Calculated properties

| Crystal | Space group | System | Method | Remark | Result | experiment |
|---|---|---|---|---|---|---|
| CaO$_2$RuS | P4/mmm | - | DFT-PBE | doubtful | highest spin magnetic moment among all atomic sites 0.410 μ_B | - |
| MoO$_9$W$_2$ | Cmmm | +1.5% [010] uniaxial strain | DFT-r2SCAN | - | calculated lowest direct band-gap energy E$_{dir}$ 1.250 eV | - |
| Bi$_4$Se$_3$Te$_3$ | - | two-dimensional structure | DFT-PBE | - | conduction-band effective mass 0.10 mₑ | - |
| Cd$_4$PbSe$_5$ | Imm2 | (010) in-plane biaxial strain of +1.5% | PET-OMAD-S (machine-learned potential) | - | E(ε) − E(0) 1.882 meV/atom; average in-plane stress (σ$_{xx}$ + σ$_{yy}$)/2 (tensile > 0) 0.716 GPa | - |
| MgO$_2$Zn | P$\bar{4}$m2 | (100) in-plane biaxial strain of +1.2% | GW (G0W0@PBE) | - | calculated lowest direct band-gap energy E$_{dir}$ 3.460 eV | MgO2Zn (alloy, P63mc): band gap 4.5 eV (film) |
| AlGaSb$_2$ | F$\bar{4}$3m | - | DFT-HSE06 | doubtful: it includes the strain energy of another functional's geometry | ΔE relative to the P$\bar{4}$m2 configuration -0.470 meV/atom | - |
| F$_6$NiZr | Fm$\bar{3}$m | - | PBE+U | - | volume per atom 16.7 Å³ per atom | - |
| GaInSSe | P$\bar{6}$m2 | - | SevenNet-l3i5+D3(BJ) (machine-learned potential) | - | formation enthalpy -0.58 eV atom⁻¹ | - |